Relaxed structures from a DFT study of C on O's site in MgO (Fm-3m)

They can include metastable forms and reference structures, such as a clean host or a free molecule. Learned potentials proposed many of the starting structures, and made any amorphous part.

A periodic cell (CMg39O38, charge +6), relaxed in r2SCAN:
78
Lattice="-6.306 4.204 6.306 -6.306 -6.306 4.204 6.306 4.204 6.306" pbc="T T T"
O -2.096 -2.063 2.091
Mg -2.247 0.01 2.078
O 0.204 0.305 2.225
C 1.062 1.075 3.054
O 0.25 1.889 3.913
Mg -4.027 -4.234 4.065
O -2.173 0.021 4.15
O -4.299 -2.238 4.223
Mg -2.154 -2.138 4.173
Mg -4.247 0.039 4.163
O -4.256 2.14 4.16
Mg -2.274 2.113 4.172
Mg -0.25 -0.186 4.34
Mg 2.306 2.337 4.393
Mg -6.618 -3.925 6.246
O -6.338 -2.059 6.213
O -0.017 0.032 6.24
Mg -4.225 2.041 6.231
O -2.096 2.105 6.236
O -2.15 -2.12 6.26
Mg -4.225 -2.003 6.275
Mg -6.332 0.045 6.262
O -4.23 0.01 6.258
Mg -2.176 0.011 6.284
O -6.312 2.103 6.32
O 2.093 2.12 6.309
O -4.47 -4.391 6.422
Mg -0.008 2.112 6.369
Mg -3.973 3.98 8.134
Mg -0.023 -0.002 8.199
O -8.387 -2.135 8.327
Mg -8.405 0.006 8.343
Mg -4.24 0.004 8.348
Mg 0.003 4.233 8.35
O -4.214 -2.061 8.369
Mg -6.308 -1.977 8.364
Mg -2.072 -2.045 8.36
O -6.341 -0.001 8.352
O -2.076 0.007 8.412
Mg -6.323 1.985 8.395
O -0.008 2.049 8.43
O -4.216 2.078 8.367
Mg -2.069 2.06 8.383
Mg 2.082 2.107 8.403
O -2.07 4.208 8.364
O 2.054 4.199 8.383
O -4.439 4.461 10.155
O -6.309 -2.156 10.423
Mg -8.336 -2.126 10.406
O -10.583 -2.04 10.441
Mg -2.351 0.01 10.439
Mg -0.02 2.326 10.443
Mg 0.001 6.313 10.45
Mg -4.268 -2.067 10.52
O -1.993 -2.013 10.533
O -8.402 -0.029 10.495
Mg -6.337 -0.009 10.473
O -4.29 -0.009 10.462
Mg -4.271 2.021 10.452
O -6.335 2.101 10.451
O -2.114 2.1 10.468
Mg -2.024 4.264 10.453
O -0.004 4.268 10.47
O -2.083 6.342 10.479
O -2.18 0.02 12.529
O -4.25 2.18 12.512
Mg -2.208 2.195 12.545
O -2.174 4.241 12.523
Mg 0.005 8.231 12.463
Mg -8.299 0.007 12.588
O -6.309 0.015 12.567
Mg -4.28 0.022 12.578
Mg -6.322 2.072 12.574
Mg -2.081 6.312 12.637
Mg -4.226 4.242 12.666
Mg -4.226 2.113 14.643
O -6.314 2.162 14.686
O -4.248 4.205 14.701

A periodic cell (CMg80O79, charge +6), relaxed in r2SCAN:
160
Lattice="-4.204 8.408 8.408 -8.408 8.408 -4.204 -4.204 -8.408 8.408" pbc="T T T"
O -4.182 4.189 -2.065
Mg -8.4 6.136 -2.073
O -6.316 6.264 -2.098
O -8.2 8.695 -1.921
O -4.258 2.099 0.017
Mg -2.326 2.111 -0.019
Mg -8.422 4.154 0.025
O -6.322 4.18 0.019
Mg -4.246 4.206 0.013
Mg -6.319 6.172 0.006
O -8.401 6.278 0.004
Mg -8.621 8.188 0.244
Mg -6.303 0.004 2.111
O -4.212 0.007 2.103
Mg -2.211 0.001 2.126
O -10.552 2.096 2.13
Mg -8.367 2.098 2.082
O -6.319 2.105 2.126
Mg -4.277 2.115 2.114
O -2.14 2.111 2.081
Mg -10.512 4.197 2.105
O -8.428 4.184 2.149
Mg -6.317 4.195 2.129
O -4.221 4.223 2.099
O -10.499 6.298 2.13
O -6.329 6.354 2.071
O -10.447 10.495 2.064
Mg -10.492 12.588 2.097
Mg -8.409 6.247 2.18
Mg -10.551 8.415 2.173
O -8.392 8.412 2.151
Mg -6.314 8.413 2.257
Mg -8.398 10.506 2.25
Mg -10.299 2.085 4.09
Mg -2.144 -2.16 4.216
Mg -6.288 -2.104 4.223
O -4.196 -2.112 4.216
Mg -8.298 -0.013 4.171
O -6.284 -0.007 4.22
Mg -4.23 -0.009 4.216
O -2.118 0.016 4.2
O -10.587 0.083 4.197
Mg -6.278 2.108 4.217
O -4.221 2.109 4.201
Mg -2.247 2.097 4.236
Mg -8.374 4.204 4.245
O -6.306 4.218 4.226
Mg -4.221 4.213 4.207
O -8.415 6.288 4.247
Mg -6.302 6.301 4.242
O -4.2 6.309 4.201
O -12.593 6.376 4.214
Mg -10.492 6.377 4.23
Mg -12.6 8.443 4.222
O -10.488 8.427 4.227
O -12.587 10.511 4.203
Mg -10.509 10.505 4.234
Mg -12.593 12.569 4.204
O -10.482 12.579 4.205
O -8.377 2.085 4.27
O -10.597 4.059 4.289
Mg -8.407 8.404 4.273
O -6.296 8.41 4.256
O -8.384 10.507 4.255
O -12.575 14.68 4.255
Mg -10.267 -0.246 6.083
Mg -6.285 -4.21 6.325
Mg -8.34 -2.167 6.321
O -6.282 -2.114 6.335
Mg -4.193 -2.067 6.301
O -8.37 0.01 6.311
Mg -6.249 -0.001 6.313
O -4.185 0.011 6.307
Mg -8.243 2.104 6.34
O -6.262 2.109 6.323
Mg -4.2 2.106 6.324
Mg -12.891 2.397 6.305
O -8.447 4.164 6.332
Mg -6.269 4.211 6.324
O -4.173 4.198 6.301
O -12.61 4.259 6.286
Mg -10.503 4.338 6.335
O -10.505 6.337 6.317
Mg -8.387 6.33 6.336
O -6.279 6.316 6.348
Mg -4.189 6.257 6.273
Mg -12.617 6.397 6.323
O -12.612 8.43 6.319
Mg -10.514 8.43 6.331
Mg -6.291 8.41 6.321
Mg -12.602 10.5 6.319
O -10.506 10.502 6.321
Mg -8.438 10.505 6.315
O -12.607 12.568 6.321
Mg -10.502 12.553 6.313
O -4.188 -4.249 6.369
O -8.374 8.419 6.357
O -10.789 1.902 6.489
C -11.555 1.052 7.319
O -10.746 0.24 8.103
O -12.363 1.862 8.182
Mg -4.17 8.198 8.286
O -6.238 -4.259 8.445
Mg -4.201 -3.963 8.387
O -8.449 -2.061 8.398
Mg -6.3 -2.055 8.417
Mg -8.277 0.014 8.409
O -6.28 0.014 8.411
O -8.387 2.1 8.398
Mg -6.252 2.115 8.431
O -14.648 4.152 8.383
O -10.524 4.245 8.405
O -6.285 4.209 8.419
Mg -8.344 4.264 8.421
Mg -12.601 4.372 8.447
O -12.619 6.347 8.417
O -8.377 6.333 8.429
Mg -6.289 6.282 8.432
Mg -10.501 6.358 8.434
Mg -12.611 8.426 8.416
O -10.52 8.414 8.43
Mg -8.469 8.404 8.423
Mg -14.692 10.505 8.387
O -12.624 10.504 8.433
Mg -10.534 10.502 8.417
O -6.136 8.503 8.49
Mg -10.293 2.336 8.644
Mg -6.39 -4.11 10.52
Mg -8.435 -2.078 10.508
O -6.32 -2.079 10.502
O -8.466 0.014 10.463
Mg -6.289 0.016 10.519
O -10.522 2.094 10.546
Mg -8.354 2.103 10.545
O -6.302 2.098 10.511
O -12.591 4.167 10.485
O -8.41 4.209 10.501
Mg -6.299 4.178 10.517
O -14.711 6.3 10.514
Mg -12.606 6.331 10.527
O -10.515 6.316 10.529
Mg -8.416 6.311 10.522
O -6.247 6.353 10.526
Mg -14.696 8.398 10.472
O -12.622 8.423 10.537
Mg -10.506 4.265 10.578
Mg -6.312 -2.073 12.611
Mg -8.398 -0.014 12.601
O -6.322 0.008 12.61
Mg -10.508 2.113 12.644
O -8.409 2.101 12.572
Mg -12.596 4.195 12.645
O -10.5 4.202 12.642
Mg -8.404 4.214 12.597
O -6.314 4.192 12.623
Mg -14.69 6.188 12.567
O -12.625 6.316 12.638
Mg -8.395 2.106 14.522
O -8.389 0.038 14.735
O -10.442 2.1 14.787

A periodic cell (CMg39O38, charge +6), relaxed in r2SCAN:
78
Lattice="-6.306 4.204 6.306 -6.306 -6.306 4.204 6.306 4.204 6.306" pbc="T T T"
O 0.342 0.334 1.947
O -2.07 -2.066 2.12
Mg -2.273 0.011 2.127
Mg -3.946 -3.964 3.918
O -4.209 -2.096 4.242
Mg -2.036 -2.028 4.2
Mg -4.196 0.04 4.209
O -2.06 0.05 4.175
O 0.038 2.109 4.219
Mg 0.013 0.035 4.333
Mg -2.171 2.129 4.29
O -4.215 2.169 4.278
Mg 2.117 2.131 4.415
O -5.965 -4.404 4.555
C -5.414 -5.433 5.115
O -6.272 -2.103 6.285
O -2.141 -2.133 6.272
Mg -4.199 -1.911 6.294
Mg -6.311 0.005 6.315
O -4.183 0.02 6.313
Mg -2.09 0.022 6.302
O -0.008 0.016 6.298
Mg -4.194 1.972 6.337
Mg 0.002 2.119 6.346
Mg -1.94 4.214 6.326
O 0.032 4.194 6.326
Mg 2.066 4.216 6.333
O 4.144 4.229 6.347
O -6.284 2.092 6.356
O 2.097 2.106 6.365
O -2.13 2.156 6.357
Mg -6.62 -3.962 6.556
O -4.215 -2.154 8.343
Mg -2.191 -2.093 8.305
Mg 0.011 -0.005 8.259
O -8.433 -2.099 8.446
Mg -8.351 -0.028 8.362
O -6.298 -0.037 8.409
Mg -4.204 -0.023 8.424
Mg -6.304 1.945 8.43
O -4.203 2.05 8.413
Mg -2.026 2.02 8.433
Mg 2.081 2.156 8.383
Mg 0.035 4.205 8.417
O 2.065 4.216 8.445
O -2.07 4.261 8.418
Mg -6.283 -2.066 8.456
O -2.052 -0.039 8.451
O 0.018 2.048 8.474
Mg -3.931 3.904 8.659
Mg 0.05 6.252 10.447
O -8.382 -0.006 10.55
Mg -6.269 -0.001 10.511
O -4.236 -0.011 10.498
Mg -2.269 0.004 10.51
O -2.065 2.076 10.51
O -6.283 2.173 10.46
Mg 0.005 2.259 10.515
O 0.016 4.241 10.527
O -4.193 4.276 10.512
O -2.11 6.342 10.499
Mg -4.217 2.048 10.551
Mg -2.045 4.246 10.56
O -10.663 -1.752 10.896
Mg -0.377 8.078 12.249
Mg -8.191 0.027 12.621
O -6.249 0.025 12.605
Mg -4.228 0.008 12.61
O -2.168 -0.001 12.602
Mg -6.289 2.115 12.569
O -4.205 2.123 12.567
Mg -2.154 2.161 12.584
Mg -4.194 4.209 12.611
O -2.094 4.209 12.613
Mg -2.169 6.241 12.674
Mg -4.189 2.103 14.545
O -6.277 2.128 14.666
O -4.206 4.18 14.679

A periodic cell (CMg39O38, charge +5, atomic moments summing to 0.3 μB), relaxed in r2SCAN with forces of up to 0.20 eV/Å left:
78
Lattice="-6.306 4.204 6.306 -6.306 -6.306 4.204 6.306 4.204 6.306" pbc="T T T"
O -2.09 -2.058 2.09
Mg -2.245 0.016 2.076
O 0.211 0.263 2.259
C 1.034 1.074 3.082
O 0.216 1.892 3.9
Mg -4.11 -4.225 4.063
Mg -2.248 2.112 4.145
O -4.264 -2.185 4.215
Mg -2.165 -2.145 4.175
Mg -4.243 0.03 4.164
O -2.165 0.015 4.155
O -4.25 2.135 4.151
Mg -0.25 -0.2 4.356
Mg 2.307 2.332 4.385
Mg -6.574 -3.957 6.068
O -6.332 -2.058 6.237
Mg -4.225 2.061 6.221
O -2.088 2.109 6.228
O -2.152 -2.124 6.264
Mg -4.229 -1.988 6.272
Mg -6.33 0.043 6.264
O -4.23 0.024 6.264
Mg -2.175 0.019 6.293
O -0.023 0.027 6.257
O -6.312 2.131 6.319
O 2.085 2.117 6.3
Mg -0.011 2.111 6.376
O -4.464 -4.415 6.458
Mg -3.986 3.989 8.143
O -8.393 -2.127 8.329
Mg -6.317 -1.991 8.344
Mg -0.022 0.007 8.264
O -4.22 -2.067 8.361
Mg -2.078 -2.05 8.358
Mg -8.414 0.008 8.355
O -6.342 0.003 8.359
Mg -4.235 0.007 8.356
O -2.096 0.009 8.392
Mg -6.318 1.997 8.391
O -4.217 2.085 8.372
Mg -2.074 2.068 8.38
O -0.011 2.078 8.416
Mg 2.084 2.116 8.397
O -2.078 4.211 8.366
Mg 0.004 4.225 8.359
O 2.056 4.202 8.38
O -4.457 4.465 10.202
O -10.551 -2.071 10.44
Mg -8.357 -2.115 10.402
O -6.313 -2.15 10.418
Mg -2.289 0.005 10.434
Mg -0.015 2.276 10.442
Mg -4.254 -2.064 10.514
O -2.05 -2.058 10.517
O -8.433 -0.024 10.502
Mg -6.335 -0.014 10.469
O -4.268 -0.012 10.462
Mg -4.254 2.01 10.459
O -6.332 2.091 10.459
O -2.142 2.134 10.466
Mg -2.013 4.25 10.46
O 0.001 4.257 10.477
O -2.085 6.331 10.472
Mg 0.002 6.319 10.459
O -2.168 0.016 12.543
O -4.242 2.176 12.518
O -2.169 4.246 12.531
Mg -0.003 8.308 12.463
Mg -8.3 0.001 12.583
O -6.306 0.008 12.563
Mg -4.265 0.017 12.572
Mg -6.317 2.07 12.587
Mg -2.186 2.183 12.552
Mg -2.076 6.322 12.634
Mg -4.231 4.24 12.67
Mg -4.221 2.11 14.645
O -6.318 2.145 14.668
O -4.233 4.213 14.69

A periodic cell (CMg39O38, charge +6), relaxed in HSE06 with forces of up to 0.28 eV/Å left:
78
Lattice="-6.306 4.204 6.306 -6.306 -6.306 4.204 6.306 4.204 6.306" pbc="T T T"
O -2.094 -2.061 2.091
Mg -2.24 0.014 2.078
O 0.209 0.316 2.246
C 1.054 1.077 3.062
O 0.252 1.874 3.911
Mg -4.029 -4.236 4.056
O -4.303 -2.246 4.224
Mg -2.157 -2.142 4.174
Mg -4.244 0.038 4.162
O -2.175 0.015 4.152
O -4.254 2.141 4.158
Mg -2.268 2.109 4.171
Mg -0.256 -0.194 4.345
Mg 2.312 2.34 4.392
O -6.341 -2.057 6.214
O -0.019 0.029 6.242
Mg -4.223 2.039 6.229
O -2.095 2.105 6.236
Mg -6.625 -3.917 6.255
O -2.152 -2.124 6.262
Mg -4.228 -2.01 6.276
Mg -6.334 0.047 6.262
O -4.229 0.006 6.256
Mg -2.177 0.009 6.285
O -6.312 2.107 6.321
O 2.095 2.122 6.307
O -4.49 -4.4 6.443
Mg -0.006 2.111 6.362
Mg -3.976 3.98 8.13
Mg -0.021 -0.002 8.2
O -8.383 -2.137 8.326
Mg -8.402 0.006 8.338
Mg -4.24 0.005 8.347
Mg 0.004 4.231 8.348
O -4.212 -2.059 8.373
Mg -6.305 -1.977 8.367
Mg -2.072 -2.041 8.361
O -6.341 -0.001 8.352
O -2.073 0.008 8.413
Mg -6.322 1.989 8.396
O -0.007 2.048 8.428
O -4.215 2.08 8.364
Mg -2.068 2.061 8.384
Mg 2.084 2.107 8.403
O -2.073 4.209 8.362
O 2.058 4.199 8.383
O -4.452 4.475 10.149
O -6.309 -2.157 10.425
Mg -8.337 -2.126 10.405
O -10.588 -2.036 10.44
Mg -2.347 0.011 10.441
Mg -4.27 2.024 10.45
Mg -0.021 2.324 10.442
Mg -2.028 4.266 10.45
Mg -4.266 -2.068 10.522
O -1.986 -2.011 10.534
O -8.405 -0.03 10.494
Mg -6.337 -0.009 10.472
O -4.287 -0.009 10.462
O -6.335 2.097 10.451
O -2.114 2.103 10.466
O -0.005 4.266 10.469
O -2.082 6.345 10.48
Mg 0.001 6.312 10.45
O -2.179 0.024 12.528
O -4.249 2.179 12.509
Mg -2.207 2.195 12.542
O -2.175 4.243 12.52
Mg 0.007 8.234 12.461
Mg -8.301 0.005 12.59
O -6.309 0.014 12.567
Mg -4.279 0.022 12.576
Mg -6.322 2.07 12.573
Mg -2.083 6.313 12.639
Mg -4.227 4.243 12.658
Mg -4.222 2.113 14.64
O -6.312 2.162 14.685
O -4.246 4.205 14.695

A periodic cell (CMg39O38, charge +6), relaxed in DD-RSH-CAM with forces of up to 0.18 eV/Å left:
78
Lattice="-6.306 4.204 6.306 -6.306 -6.306 4.204 6.306 4.204 6.306" pbc="T T T"
O -2.093 -2.063 2.091
Mg -2.256 0.013 2.076
O 0.217 0.323 2.26
C 1.059 1.078 3.068
O 0.263 1.869 3.916
Mg -4.007 -4.236 4.043
O -2.174 0.02 4.149
O -4.302 -2.249 4.221
Mg -2.155 -2.14 4.173
Mg -4.244 0.045 4.16
O -4.261 2.142 4.16
Mg -2.29 2.115 4.177
Mg -0.253 -0.189 4.338
Mg 2.311 2.339 4.389
O -6.339 -2.061 6.212
O -0.018 0.031 6.232
Mg -4.227 2.037 6.235
O -2.097 2.106 6.234
Mg -6.625 -3.917 6.288
O -2.152 -2.125 6.26
Mg -4.227 -2 6.272
Mg -6.33 0.043 6.261
O -4.228 0.009 6.256
Mg -2.178 0.012 6.279
O -6.313 2.099 6.32
O 2.095 2.122 6.304
Mg -0.008 2.112 6.372
O -4.492 -4.402 6.456
Mg -3.978 3.985 8.137
Mg -0.026 -0.004 8.176
O -8.384 -2.136 8.33
Mg -8.4 0.005 8.336
Mg -4.237 0.003 8.345
Mg 0.001 4.233 8.35
O -4.215 -2.061 8.372
Mg -6.306 -1.963 8.37
Mg -2.072 -2.04 8.357
O -6.34 -0.002 8.352
O -2.072 0.008 8.412
Mg -6.322 1.974 8.395
O -0.008 2.045 8.43
O -4.216 2.081 8.365
Mg -2.069 2.059 8.389
Mg 2.082 2.107 8.4
O -2.074 4.21 8.362
O 2.052 4.2 8.381
O -4.449 4.476 10.146
O -6.311 -2.156 10.425
Mg -8.333 -2.127 10.407
O -10.595 -2.031 10.446
Mg -2.363 0.004 10.442
Mg -4.272 2.01 10.449
O -6.334 2.1 10.448
Mg -0.016 2.338 10.444
Mg -2.015 4.27 10.449
Mg -0.001 6.308 10.445
Mg -4.275 -2.07 10.52
O -1.981 -2.01 10.536
O -8.396 -0.028 10.493
Mg -6.335 -0.005 10.474
O -4.291 -0.012 10.461
O -2.111 2.099 10.467
O -0.002 4.268 10.469
O -2.082 6.346 10.479
Mg 0.005 8.213 12.444
O -2.177 0.023 12.529
O -4.249 2.179 12.509
Mg -2.21 2.196 12.54
O -2.173 4.24 12.52
Mg -8.287 0.006 12.589
O -6.305 0.016 12.566
Mg -4.278 0.021 12.576
Mg -6.319 2.072 12.569
Mg -2.082 6.309 12.641
Mg -4.223 4.242 12.67
Mg -4.226 2.115 14.643
O -6.314 2.163 14.68
O -4.248 4.205 14.695

A periodic cell (CMg39O38, charge +5, atomic moments summing to 0.6 μB), relaxed in r2SCAN with forces of up to 0.12 eV/Å left:
78
Lattice="-6.306 4.204 6.306 -6.306 -6.306 4.204 6.306 4.204 6.306" pbc="T T T"
O -2.07 -2.074 2.124
Mg -2.304 -0.021 2.091
C 1.091 1.101 3.195
O 0.214 1.852 3.936
Mg -4.223 -4.239 4.091
O -4.227 -2.166 4.244
Mg -2.162 -2.17 4.204
Mg -4.243 -0.004 4.201
O -2.12 0.001 4.162
O -4.234 2.107 4.182
Mg -2.24 2.088 4.179
Mg -0.223 -0.212 4.45
Mg 2.36 2.337 4.451
Mg -6.531 -3.947 6.091
O 0.007 4.141 6.237
O -6.314 -2.06 6.293
O -2.141 -2.14 6.288
Mg -4.215 -1.976 6.292
Mg -6.317 0.015 6.285
O -4.215 0.026 6.301
Mg -2.154 0.013 6.342
O -0.008 0.009 6.334
Mg -4.226 2.068 6.261
O -2.077 2.092 6.261
O 2.091 2.091 6.334
O -4.242 4.194 6.292
O 4.23 4.188 6.334
O -6.304 2.146 6.36
Mg -0.003 2.094 6.431
O -4.47 -4.469 6.506
Mg -3.937 3.998 8.192
O -8.383 -2.154 8.361
O -4.21 -2.092 8.378
Mg -2.066 -2.063 8.365
Mg -6.307 -2.004 8.376
Mg -8.425 -0.025 8.402
O -6.329 -0.027 8.399
Mg -4.201 -0.011 8.399
O -2.112 -0.006 8.405
Mg -0.015 -0.008 8.401
Mg -6.319 1.918 8.41
O -4.241 2.103 8.415
Mg -2.058 2.052 8.417
O 0 2.081 8.434
Mg 2.085 2.088 8.434
O -2.05 4.198 8.404
Mg 0.018 4.192 8.398
O 2.05 4.182 8.409
O -4.464 4.428 10.25
Mg -8.352 -2.131 10.434
Mg -4.237 -2.07 10.541
O -0.01 -0.058 10.507
O -8.452 -0.046 10.534
Mg -6.318 -0.044 10.506
O -4.22 -0.031 10.494
Mg -2.151 -0.029 10.467
Mg -4.218 1.974 10.495
O -6.31 2.093 10.471
O -2.143 2.129 10.499
Mg 0.003 2.145 10.467
Mg -1.972 4.208 10.501
O 0.018 4.212 10.513
O -2.066 6.295 10.488
Mg 0.022 6.294 10.485
O -4.225 2.148 12.546
Mg -8.276 -0.015 12.598
O -6.287 -0.012 12.58
Mg -4.243 -0.001 12.596
O -2.121 -0.046 12.604
Mg -6.301 2.054 12.633
Mg -2.168 2.167 12.583
O -2.15 4.232 12.569
Mg -4.219 4.216 12.725
Mg -2.051 6.307 12.674
O -6.307 2.096 14.66
Mg -4.207 2.085 14.67
O -4.202 4.188 14.713
Mg -6.321 2.078 16.62
